Calculated properties

[HSE12s] Ba2Sr2Zn, thin film exposing the (001) face, ~13 Å thick, indexed on the ordered crystal's axes, outermost Sr replaced by Ca: calculated electronic band gap = 0.00 eV
[r²SCAN+rVV10] La3Ag2Al7 [R-3m, No. 166], substitutional Cu impurity at the Ag site, substituted fraction x = 1/8: DOS within ~0.4 eV of EF = 0.377 states/eV per atom
[PBEsol] LiMgInO3 [Imm2] (remark: doubtful): hole conductivity effective mass (directional harmonic mean) = 1.145 m_e
[SevenNet-l3i5 (machine-learned potential)] Ti4Co5Ag [P4/mmm, No. 123], (101) surface, 11.7 Å slab: surface energy γ = 1.93 J m⁻²
[r2SCAN] Ba2Pd6AlB [C2/m]: a-axis lattice constant = 10.46 Å, unit-cell parameter b = 6.037 Å, c lattice constant = 7.117 Å
[SG4] Ag2Cu3, (101) film, about 8 Å thick, with Ir for the outermost Ag: DOS within ~0.2 eV of EF = 0.588 states/eV per atom
[LDA] ordered Ga0.5Al1.5NP [P3m1, No. 156] (remark: doubtful: it includes the strain energy of another functional's geometry): E_f = -0.64 eV atom⁻¹
[r²SCAN+rVV10] In2TiSe3 [P21/m, No. 11]: V/N = 24.7 Å³ per atom
[r2SCAN] Ba3LaAg4 [P4/mmm, No. 123], neutral La self-interstitial, 32-atom cell, μi = μi(pure element): defect formation energy = 1.99 eV
[PET-MAD-S 1.6 (machine-learned potential)] ScZrCu4Ga2 [P-6m2, No. 187]: lowest zone-center optical phonon frequency (negative if imaginary) = 104.5 1/cm
[PBEsol] URuSb [P-62m, No. 189], substitutional Pt impurity at the Ru site (next to 3 Sb and 6 U), substituted fraction x = 1/9: DOS within ~0.4 eV of EF = 1.974 states/eV per atom, spin polarisation of the electronic states near the Fermi level = 70.70 %, net spin magnetisation per cell = 20.15 Bohr magnetons, maximum site-projected spin moment = 1.935 Bohr magnetons
[PBEsol] ordered In0.25Al0.75As0.75Sb0.25 [R3m, No. 160], (11-20) surface, 4.2 Å slab: surface energy γ = 0.54 J m⁻²
[LDA] Li12Cu3Se2Br13 [P1], close pair (remark: doubtful: it includes the strain energy of another functional's geometry): pair binding energy (negative = bound) = 0.623 eV
[PBEsol] lapieite (CuNiSbS3): V/N = 17.8 Å³ per atom
[r2SCAN] SrCa2Zn5Ga4 [C2, No. 5]: V/N = 19.3 Å³ per atom
[r2SCAN] Sr2Hf3S8 [C2/m, No. 12], substitutional Br impurity at the S site (site 1 of 3), substituted fraction x = 1/16: a-axis lattice constant = 14.29 Å, unit-cell parameter b = 7.626 Å, c lattice constant = 6.499 Å, mean dopant-site bond length (CN = 4) = 2.953 Å, per-atom volume change ΔV/V0 = 0.954 %
[HSE06] wurtzite-stannite Cu2CdSiS4, substitutional Zn impurity at the Cu site, substituted fraction x = 1/8: calculated max. energy gap near EF = 2.135 eV, calculated energy gap between occupied and unoccupied states = 0.000 eV; vs measured: undoped Cu2CdSiS4 (orthorhombic, Pmn21): band gap = 2.45 eV
[PBEsol] Sr3Zn3Si2Ge [R32, No. 155]: E_f = -0.47 eV atom⁻¹
[HSE06] Sc4TiAs5, thin film exposing the (100) face, film thickness ~8 Å, {310}-oriented with respect to the parent cubic axes, Mg in place of the outermost Sc: DOS within ~0.2 eV of EF = 0.067 states/eV per atom
[HSE06] ordered In0.25Ga0.75Se0.75S0.25, freestanding sheet: EA = 3.78 eV
[TM] AgFeS2 (silver iron sulfide) [I-42d, No. 122], substitutional Pb impurity at the Ag site, substituted fraction x = 1/16 (remark: doubtful: it includes the strain energy of another functional's geometry): substitution energy = -0.35 eV
[MS1] ordered LaPd2In0.5Al0.5 [P-3m1, No. 164], (10-10) surface, 7.8 Å slab: calculated electronic band gap = 0.00 eV
[HSE06+D3] Sc2BiSbTe6 [Pm, No. 6], freestanding sheet, number of layers: 1: mean nearest-neighbor separation = 2.926 Å, geometric thickness (center to center of the outermost atoms) = 7.127 Å, a-axis lattice constant = 4.226 Å, unit-cell parameter b = 7.320 Å
[DD-RSH-CAM] Al3PSb2 [Pm], As substituting for Sb (site 4 of 4), 1 in 16: calculated max. energy gap near EF = 1.307 eV, calculated energy gap between occupied and unoccupied states = 1.307 eV
[PET-OMAD-S (machine-learned potential)] RbTlClBr [P4/mmm], neutral Cl-on-Br antisite, 32-atom cell, from the pure elements: defect formation energy = -0.28 eV
[vdW-DF-cx] Co2Cu5 [C2/m, No. 12], (001) surface, 7.6 Å slab: magnetic moment per atom = 0.50 Bohr magnetons per atom
[rVV10] WO2Cl2 (tungsten dichloride dioxide) [Cc, No. 9], freestanding sheet, 3-layer slab: calculated electronic band gap = 2.03 eV; vs measured: bulk WO2Cl2 (Cc): band gap = 2.8 eV (UV-vis diffuse reflectance)
[LDA] Zr5GaSn3 [P63/mcm, No. 193], substitutional As impurity at the Sn site, substituted fraction x = 1/12: DOS within ~0.4 eV of EF = 0.625 states/eV per atom
[PBEsol] K2SrZn2Se2S2 [Cm, No. 8]: mixing enthalpy with respect to C2/m K2SrZn2S4 and C2/m K2SrZn2Se4 = 4.111 meV per atom, hole conductivity effective mass (directional harmonic mean) = 0.778 m_e
[PBEsol+SOC] MnFe2Al3 [P4/mmm]: DOS within ~0.2 eV of EF = 0.953 states/eV per atom, maximum site-projected spin moment = 2.147 Bohr magnetons, largest absolute orbital contribution to an atom's magnetic moment = 0.035 Bohr magnetons
[LDA] CsLiTeCl6 [P312, No. 149], neutral Cs self-interstitial, 27-atom cell, μi = μi(pure element) (remark: doubtful: it includes the strain energy of another functional's geometry): defect formation energy = -1.47 eV
[HSE06] BeCd3S2Te2 [R3m, No. 160], (11-20) surface, 8.4 Å slab: EA = 3.68 eV